Computed values

Task: estimate the r²SCAN result for WMo3N6 (space group C2/m).
Answer: calculated electronic band gap 0.0 eV

Task: estimate the HSE result for Nb2VS4 (space group P-31m).
Answer: calculated electronic band gap 0.3 eV

In experiments on V2O5 (orthorhombic Pmmn), the optical gap is 2.08 eV (powder, 300 K, UV-vis diffuse reflectance).
Task: estimate the GW (G₀W₀@r²SCAN) result for V2O5 (space group C2/m).
Answer: calculated electronic band gap 3.1 eV

Task: estimate the r²SCAN+U result for Li8Mn3Si4O15 (space group Cm).
Answer: calculated electronic band gap 2.4 eV

Task: estimate the r²SCAN+rVV10 result for triclinic IrN$_2$O$_7$ (space group P1, No. 1).
Answer: calculated electronic band gap 0.0 eV

Task: estimate the GW (G₀W₀@HSE06) result for orthorhombic Cs$_2$HgSn (space group Cmcm, No. 63) (start: HSE06).
Answer: calculated electronic band gap 1.0 eV

Task: estimate the r²SCAN+U result for orthorhombic AlVMoO$_4$ (space group Imma, No. 74).
Answer: calculated electronic band gap 1.7 eV

Q: What does r²SCAN give for orthorhombic InWN$_3$ (space group Pnma, No. 62)?
A: The calculated electronic band gap is 1.9 eV.

Task: estimate the r²SCAN result for monoclinic Zr$_3$S (space group Cm, No. 8).
Answer: calculated electronic band gap 0.0 eV

Experimentally, BiOF (P4/nmm) has a band gap of 3.4 eV.
Task: estimate the DD-RSH-CAM with spin-orbit coupling result for zavaritskite (BiOF) (space group P4/nmm).
Answer: calculated electronic band gap 5.2 eV

Q: What does GW (G₀W₀@r²SCAN) give for orthorhombic Hg$_2$XeF$_6$ (space group Cmce, No. 64)?
A: The calculated electronic band gap is 3.5 eV.

Experimentally, CuGaO2 (R-3m) has a band gap of 2.55 eV (powder, optical absorption).
Q: What does HSE give for delafossite CuGaO2 (space group R-3m)?
A: The calculated electronic band gap is 2.5 eV.

Task: estimate the r²SCAN+U+rVV10 result for Bi4Co4Ga4O21 (space group P-3) (no spin).
Answer: calculated electronic band gap 0.1 eV

Q: What does r²SCAN+rVV10 give for Si3B10C (space group Cm)?
A: The calculated electronic band gap is 1.8 eV.

Q: What does r²SCAN give for Ho3Ta5Os8 (space group Pm-3m) (remark: 4f levels left out)?
A: The calculated electronic band gap is 0.0 eV.

Q: What does HSE give for triclinic K$_2$P$_7$I$_{11}$ (space group P1, No. 1)?
A: The calculated electronic band gap is 2.4 eV.

Q: What does HSE give for monoclinic N$_2$O$_4$?
A: The calculated electronic band gap is 4.2 eV.

Q: What does HSE give for Ca4Mg3CdAs4I4 (space group P-3m1)?
A: The calculated electronic band gap is 2.2 eV.

Q: What does r²SCAN give for monoclinic CuIn$_2$GeO$_6$ (space group P2$_1$/m, No. 11)?
A: The calculated electronic band gap is 1.2 eV.

Q: What does HSE give for hexagonal Li$_6$LaAs$_3$ (space group P6$_3$mc, No. 186)?
A: The calculated electronic band gap is 0.8 eV.

Q: What does GGA-PBEsol give for NbMn2AlC2 (space group P63/mmc)?
A: The calculated electronic band gap is 0.0 eV.

Q: What does GW (G₀W₀@r²SCAN) give for tetragonal Ca$_2$OClF (space group I$\bar{4}$m2, No. 119) (start: r²SCAN)?
A: The calculated electronic band gap is 5.3 eV.

Task: estimate the HSE result for tetragonal GeTcO$_4$ (space group I4$_1$md, No. 109).
Answer: calculated electronic band gap 1.9 eV

Task: estimate the r²SCAN+rVV10 result for monoclinic GeSb$_2$Se$_6$ (space group Cm, No. 8).
Answer: calculated electronic band gap 0.5 eV

In the lab, GdN (Fm-3m) shows a band gap of 0.95 eV (film, 95 nm, optical absorption).
Q: What does HSE give for GdN (space group Fm-3m)?
A: The calculated electronic band gap is 0.0 eV.

Task: estimate the r²SCAN+rVV10 result for AgPtSe2 (space group R3m).
Answer: calculated electronic band gap 0.0 eV

In the lab, AgAlO2 (β, cristobalite type) shows a band gap of 2.95 eV.
Task: estimate the DD-r²SCANH with spin-orbit coupling result for hexagonal AgAlO$_2$ (space group P6$_3$/mmc, No. 194).
Answer: calculated electronic band gap 3.4 eV

Q: What does r²SCAN give for orthorhombic Ga$_2$HfO$_5$ (space group Cmcm, No. 63)?
A: The calculated electronic band gap is 4.2 eV.

Task: estimate the HSE result for monoclinic Tc$_2$ZnSi$_3$ (space group C2/c, No. 15).
Answer: calculated electronic band gap 0.8 eV

Q: What does r²SCAN+U give for trigonal HgNi$_3$O$_4$ (space group P$\bar{3}$m1, No. 164)?
A: The calculated electronic band gap is 1.1 eV.

Q: What does HSE give for Zn3Fe2SiS8 (space group Aem2)?
A: The calculated electronic band gap is 1.8 eV.

Q: What does r²SCAN+rVV10 give for PtHf2S5 (space group C2/m)?
A: The calculated electronic band gap is 0.6 eV.